compound	symmetry	system	method	remark	formation energy [eV per atom]	lab value
VMgPO₆	Cm	-	LDA	-	-2.68	-
Sn₂Cu₅Ag	Pmm2	-	AM05	doubtful: it includes the strain energy of another functional's geometry	0.01	-
AlGaSc₂O₆	R3	-	GGA-PBEsol	-	-3.06	-
HfSiO₄	P6₃mc	-	revTPSS	-	-3.04	HfSiO4 (hafnon (zircon structure), I41/amd): formation enthalpy = -2050.6 kJ/mol, or -3.5422 eV/atom (298 K, drop solution calorimetry)
Sn₄Ag₄La₃	Immm	-	r²SCAN+SOC	doubtful: it includes the strain energy of another functional's geometry	-0.64	-
SnSiO₄	P4̄2₁m	-	PBEsol+D3(BJ)	doubtful: it includes the strain energy of another functional's geometry	-2.23	-
Hf₆S₆Te₅Se	P31m	-	LDA	doubtful: it includes the strain energy of another functional's geometry	-1.33	-
ZnPdTi₂	P4/mmm	-	GGA-PBEsol	-	-0.35	-
MoWSi₄	C2/m	-	PET-MAD-S 1.6 (machine-learned potential)	-	-0.39	-
NiCoAs₂	Pnnm	-	r²SCAN	doubtful: it includes the strain energy of another functional's geometry	-0.23	-
beta-Li₂SO₄	P2₁/c	-	r²SCAN+D4	doubtful: it includes the strain energy of another functional's geometry	-2.12	formation enthalpy = -1436.4 kJ/mol, or -2.1267 eV/atom (α, monoclinic, single crystal, 298.15 K, solution calorimetry)
Mg₃S₂Se	P31m	-	PET-MAD-S 1.6 (machine-learned potential)	-	-1.61	-
1T-SnS₂	-	freestanding sheet, 1 layer	TPSS	doubtful: it includes the strain energy of another functional's geometry	-0.44	-
K8LiAlP4	C2/m	-	PET-OMat-S (machine-learned potential)	-	-0.34	-
MoWTe₄	Pmma	freestanding sheet, 1 layer	vdW-DF2	-	0.11	-
L12 Pb₃La	-	-	vdW-DF	doubtful: it includes the strain energy of another functional's geometry	-0.37	formation enthalpy = -49.18 kcal/mol, or -0.5332 eV/atom (AuCu3 type, 298 K, DTA)
Cd₂Zn₂Mg₂SSe₅	P3m1	-	GGA-PBE	-	-0.84	-
Nb₂InScS₄Se₄	Cm	-	PET-OMAD-S (machine-learned potential)	doubtful: it includes the strain energy of another functional's geometry	-0.90	-
ScGe2SbS5	P3m1	-	r²SCAN	doubtful: it includes the strain energy of another functional's geometry	-0.72	-
In₂Na	P6/mmm	-	PBE+D3	doubtful: it includes the strain energy of another functional's geometry	-0.20	-
Hf₈C₅	R3̄m	-	revTPSS	doubtful: it includes the strain energy of another functional's geometry	-0.92	-
Y3InAlN5	Imm2	-	LDA	doubtful: it includes the strain energy of another functional's geometry	-1.61	-
Zn₂Cd₂MgTe₅	R3m	-	PET-OMat-S+D3(BJ) (machine-learned potential)	-	-0.44	-
Sn₂Ni₃Sb₂	C2/m	-	PET-OMat-S (machine-learned potential)	-	-0.20	-
monoclinic GaAlO₃	-	-	r²SCAN	doubtful: it includes the strain energy of another functional's geometry	-2.66	-
rock-salt AgCl	Fm-3m	-	rSCAN	doubtful: it includes the strain energy of another functional's geometry	-0.61	formation enthalpy = -127.07 kJ/mol (298.15 K)
Ca₂NI	R3̄m	-	GGA-PBE	doubtful: it includes the strain energy of another functional's geometry	-1.21	-
Pd₃TaTi₂SiGe₂	Pm	-	GGA-PBEsol	-	-0.70	-
MnP-type CrP	Pnma	-	r²SCAN	doubtful: it includes the strain energy of another functional's geometry	-0.41	formation enthalpy = -124.2 kJ/mol, or -0.6434 eV/atom (298.15 K, chemical vapour transport equilibria)
La6TiVO12	P-62m	-	r²SCAN	-	-3.36	-
Ge₂ZrTiO₈	C222	-	r²SCAN+D3(BJ)	-	-2.60	-
Ta₃WO₈	Cmmm	-	GGA-PBE	-	-2.39	-